crystal	space group	system	functional	formation energy per atom [eV per atom]	experimental value
Zn3WN4	Pmn21	-	r²SCAN+rVV10	-0.45	-
Cd3SeS2	Cmc21	-	r²SCAN+rVV10	-0.76	-
Li2HfWO6	R3	-	r2SCAN meta-GGA	-2.79	-
MgHg2Te3	Cc	-	r²SCAN+rVV10	-0.44	-
orthorhombic Ga2AlN3	Cmc2_1, #36	-	r2SCAN meta-GGA	-0.97	-
orthorhombic Hf2Ga3	Fdd2, #43	-	r2SCAN meta-GGA	-0.57	-
orthorhombic BaMgTe2	Pnma, #62	-	r²SCAN+rVV10	-1.54	-
La2GaTe	Cmcm	-	r²SCAN+rVV10	-1.25	-
tetragonal HgZnSe2	P-4m2, #115	-	r²SCAN+rVV10	-0.51	-
rhombohedral NaBi2FeO6	R3, #146	-	r²SCAN+U	-1.41	-
HfSBr	R3m	-	r²SCAN+rVV10	-1.53	-
monoclinic Na2ZnPtO4	P2/m, #10	-	r2SCAN meta-GGA	-1.39	-
cubic GeTe	Fm-3m	no spin	rev-vdW-DF2	-0.09	GeTe (R3m): formation enthalpy = -49.5 kJ/mol (powder, 298 K)
cubic Ru2FeSi	Fm-3m, #225	-	DFT (PBEsol)	-0.35	-
cubic Ca6ZrO8	Fm-3m, #225	-	r2SCAN meta-GGA	-3.33	-
tetragonal Tl2CdGeTe4	I-42m, #121	-	r2SCAN meta-GGA	-0.34	-
hexagonal Sc3GeN2	P6_3/mmc, #194	-	r2SCAN meta-GGA	-1.70	-
orthorhombic Na2ZnS2	Ibam, #72	-	HSE06 hybrid DFT	-1.10	-
cubic RuRh7	Fm-3m, #225	-	r2SCAN meta-GGA	0.02	-
enargite-type Cu3PS4	-	-	DFT (PBEsol)	-0.33	-
monoclinic Y2V3O9	P2_1, #4	-	r²SCAN+U	-3.00	-
zinc-blende ZnO	-	-	r2SCAN meta-GGA	-1.63	ZnO (zincite, P63mc): formation enthalpy = -348.3 kJ/mol (298 K)
tetragonal ErV4Al8	I4/mmm, #139	-	r2SCAN meta-GGA	-0.36	-
inverse spinel MgGa2O4	Imma	-	r²SCAN+U	-2.47	-
ottemannite Sn2S3	Pnma	-	r²SCAN+rVV10	-0.52	formation enthalpy = -263.6 kJ/mol, or -0.5464 eV/atom (orthorhombic, 298 K)
Y2IrGa3	Cm	-	r2SCAN meta-GGA	-0.83	-
orthorhombic Y4AuTe3	Cmmm, #65	-	r²SCAN+rVV10	-1.41	-
tetragonal ErZrMn4Si4	P4/mmm, #123	-	r2SCAN meta-GGA	-0.62	-
monoclinic CuAlTeSe	Cc, #9	-	HSEsol	-0.64	-
monoclinic Ni6SiP	P2_1/m, #11	non-spin-polarized	r2SCAN meta-GGA	-0.36	-
Ba3Al2Sb4	Pnma	-	HSEsol	-0.92	-
hexagonal TbCdSn	P6_3/mmc, #194	-	r2SCAN meta-GGA	-0.59	-